First-principles data

Tl2SeBr6 (101) (space group I4/m), film 5.9 angstroms in thickness by GAM -> electron affinity (EA) 4.46 eV
BaSrTe2 (space group P4/mmm), (110) surface, 6.8 Å film by HSE -> electron affinity (EA) 2.22 eV
Rb2KAs (0001) (space group P6_3/mmc), film 10.7 angstroms in thickness by LDA -> electron affinity (EA) 2.15 eV
Na3BrI2 (110) (space group I4/mmm), film 6.3 angstroms in thickness by WC -> electron affinity (EA) 2.39 eV
CdSnAsSb (11-20) (space group R3m), film 4.4 angstroms in thickness by GGA-PBEsol -> electron affinity (EA) 4.17 eV
Pb2SeTe (100) (space group Pmn2_1), film 11.4 angstroms in thickness by HISS -> electron affinity (EA) 3.96 eV
RbAgF2 (10-10) (space group R-3m), film 11.8 angstroms in thickness by HSEsol+SOC -> electron affinity (EA) 2.68 eV
AuBiO2, (001) slab, ≈12-Å-thick layer with the outermost Bi substituted by Sb, indices in the ordered crystal's lattice basis by HSE -> electron affinity (EA) 3.46 eV
Ag2GeTe3 (010) (space group Cmc2_1), film 11.4 angstroms in thickness by r²SCAN+D3(BJ)-ATM -> electron affinity (EA) 4.65 eV
RbInPo (110) (space group Cmcm), film 8.9 angstroms in thickness by LDA -> electron affinity (EA) 3.56 eV
Cd2Hg2STe3 (010) (space group Cm), film 6.7 angstroms in thickness by HISS -> electron affinity (EA) 3.92 eV
Hf3TiS5Se3, isolated sheet by LDA -> electron affinity (EA) 5.59 eV
titanium(IV) selenide (001) (space group Fd-3m), film 5.0 angstroms in thickness by r²SCAN -> electron affinity (EA) 5.11 eV
BaMnP2Se8 (10-10) (space group P-3), film 15.8 angstroms in thickness by HSE -> electron affinity (EA) 5.82 eV
zinc(II) bromide (110) (space group I-42d), film 6.1 angstroms in thickness by GGA-PBEsol -> electron affinity (EA) 3.68 eV
CaAg2S2 (11-20) (space group P-3m1), film 10.3 angstroms in thickness by TM -> electron affinity (EA) 3.75 eV
Al5P3As2 (100) (space group C2), film 17.6 angstroms in thickness by GGA-PBEsol -> electron affinity (EA) 4.68 eV
Sb2S3, neutral S vacancy (site 2 of 3) in a sheet, 30-atom cell by GGA-PBEsol -> electron affinity (EA) 4.00 eV
Zr3TiS8 (space group R-3m), sheet, 1 layer by LDA -> electron affinity (EA) 5.88 eV
LaAuAsH (space group P3m1), (11-20) surface, 8.7 Å film by sX-LDA -> electron affinity (EA) 3.86 eV
Mn2NiO8 (space group P-3), sheet, 2 layers by HISS -> electron affinity (EA) 7.06 eV
SrBiO2Br (110) (space group P2_1/m), film 10.8 angstroms in thickness by HSE -> electron affinity (EA) 2.37 eV
tin(II) selenide (110) (space group I4/m), film 12.1 angstroms in thickness by GGA-PBEsol -> electron affinity (EA) 4.17 eV; vs experimental value: SnSe (orthorhombic (GeS-type, Pnma)): electron affinity = 4.03 eV ((100) face, photoemission plus optical absorption)
CrAsTe (100) (space group Pca2_1), film 9.4 angstroms in thickness by HSE -> electron affinity (EA) 4.79 eV
Mg2ZnS2Se (110) (space group Cmc2_1), film 6.0 angstroms in thickness by GGA-PBEsol -> electron affinity (EA) 3.32 eV
CsNaPH (11-20) (space group P3m1), film 20.3 angstroms in thickness by GGA-PBEsol -> electron affinity (EA) 2.05 eV
Hf2ZrS4Te2 (space group C2/m), isolated sheet, 1 layer thick by HSE06+D3 -> electron affinity (EA) 4.79 eV
aluminium oxide (001) (space group P2_1/c), film 7.5 angstroms in thickness by HSE12s -> electron affinity (EA) 3.58 eV; vs experimental value: Al2O3 (phase not stated): electron affinity = 1 eV
LaZnPO (100) (space group P4/nmm), film 10.0 angstroms in thickness by BEEF-vdW -> electron affinity (EA) 3.03 eV
Ca2HfO4 (100) (space group Pbam), film 8.5 angstroms in thickness by mTASK -> electron affinity (EA) 0.77 eV
TlCoBiCl6 (11-20) (space group P312), film 6.7 angstroms in thickness by HISS -> electron affinity (EA) 3.38 eV
Ga4AlAsSb4 (010) (space group Cm), film 8.5 angstroms in thickness by HISS -> electron affinity (EA) 3.79 eV